DFT results

Zr₅CN₄ [R3̄m, rhombohedral] by PET-OMat-S (machine-learned potential) => atomic volume 12.3 Å³ per atom
TiZrTe₄ [P2/m, monoclinic], uniaxially strained by +1.2% along [010] by rev-vdW-DF2 => strain energy per atom 0.788 meV per atom, uniaxial stress (+ tensile, − compressive) 0.748 GPa
B₆N₅P [Amm2, orthorhombic] by GFN1-xTB (tight binding) => atomic volume 9.7 Å³ per atom
VWC₂ [Pmm2, orthorhombic] by GGA-PBE => lowest optical phonon frequency at Γ (imaginary shown as negative) 203.7 cm^-1
rock-salt germanium(II) sulfide by GGA-PBEsol => atomic volume 19.0 Å³ per atom; vs observed: GeS (Pnma): volume = 20.48 Å³/atom (diffraction)
Co₄NiSi₁₀ [Immm, orthorhombic] by r²SCAN => d_max from Co to its first coordination shell 2.317 Å
Pb₂MgIrO₆ [Fm3̄m, cubic] by MACE-MPA-0 (machine-learned potential) (remark: without LO-TO splitting) => highest optical phonon frequency at Γ 699 cm^-1
Zn₄S₃Se [P3m1, trigonal] by GGA-PBE => ΔE_f -0.77 eV/atom
Pt₃S₂Se₄ [C2/m, monoclinic], (001)-plane biaxial strain: -2.4% by PBE+D3(BJ) => d_max from S to its first coordination shell 2.393 Å, strain component in the direction normal to (001) 4.532 %
CaSrNF [R3m, rhombohedral] by GGA-PBEsol => atomic volume 16.8 Å³ per atom
HfPtS₄ [P2/m, monoclinic], uniaxially strained by -1.5% along [001] by revTPSS => average electron effective mass 0.43 m_e
CoPt₂Ni₃Si₆ [P4mm, tetragonal] by PW91 => DOS within ~0.4 eV of E_F 0.275 states/eV per atom
InBNSb [P6̄m2, hexagonal] by HSE06+D3(BJ) => computed energy gap 0.00 eV
TaNbTiN₃ [Amm2, orthorhombic] by r²SCAN => ΔE_f -1.43 eV/atom
GaAl2PAs2 [P3m1], +0.75% uniaxial strain along [0001] by GGA-PBE => directionally averaged hole effective mass (harmonic mean) 0.179 m_e, strain energy per atom 0.496 meV per atom, uniaxial stress (+ tensile, − compressive) 0.976 GPa
Ca₂Ga₂O₅ [Ima2, orthorhombic] by GGA-PBE => density 4.422 g cm⁻³, average nearest-neighbor distance ⟨d_NN⟩ 1.992 Å, lattice parameter along the a axis 14.69 Å, unit-cell parameter b 5.644 Å, c lattice constant 5.428 Å, avg. 1NN shell distance (Ga site) 1.966 Å
BeBrCl [Ima2], -2% uniaxial strain along [001] by r2SCAN+D3(BJ) => lattice parameter along the a axis 5.366 Å, unit-cell parameter b 5.471 Å, c lattice constant 9.832 Å, density 2.862 g cm⁻³, average nearest-neighbor distance ⟨d_NN⟩ 2.080 Å, shortest Cl nearest-neighbour distance 2.025 Å
spinel cobalt(II) orthosilicate, ferromagnetic configuration by SCAN => DOS within ~0.4 eV of E_F 0.569 states/eV per atom, spin polarisation of the electronic states near the Fermi level -99.28 %, maximum spin magnetic moment on a single atom 2.687 μB; vs observed: Co2SiO4 (olivine, Pnma): ordered moment = 3.3 μB (for Co, neutron diffraction)
Mg₂Zn₃Cd₃O₈ [Pm, monoclinic] by GGA-PBEsol => atomic volume 13.3 Å³ per atom
SrZrPd₂Bi₂ [R3m, rhombohedral] by GGA-PBEsol (remark: doubtful: the gap is so narrow that the bands may be crossed or inverted) => computed energy gap 0.03 eV
NiCuIn₂ [P2/m, monoclinic] by MACE-MPA-0 (machine-learned potential) => Hill shear modulus 38.93 GPa, VRH Young's modulus 101.0 GPa, Poisson's ratio (Voigt–Reuss–Hill average) 0.297, longitudinal sound speed in the polycrystalline material 4.118 km s⁻¹, polycrystalline shear wave velocity 2.211 km s⁻¹, Debye temperature from elastic constants 278.7 K
Pb₃HfTi₂O₉ [P3̄m1, trigonal] by MACE-MPA-0 (machine-learned potential) (remark: without LO-TO splitting) => highest optical phonon frequency at Γ 801 cm^-1
corundum-type In2O3 [R-3c] by DFT-LDA (remark: doubtful: it includes the strain energy of another functional's geometry) => ΔE relative to Ia3̄ 25.92 meV per atom
zinc-blende GaAs [F-43m] by GGA-PBEsol => compression modulus 66 GPa; vs observed: bulk modulus = 74.66 GPa (298 K, isothermal)